Simulation summary

Compound; Space group; experiment; Theory; Volume [Å³/atom]
BeAl6O10; P2_1/c; -; PBEsol; 8.7
thenardite (Na2SO4); Fddd; volume = 12.67 Å³/atom (diffraction); RPBE; 14.1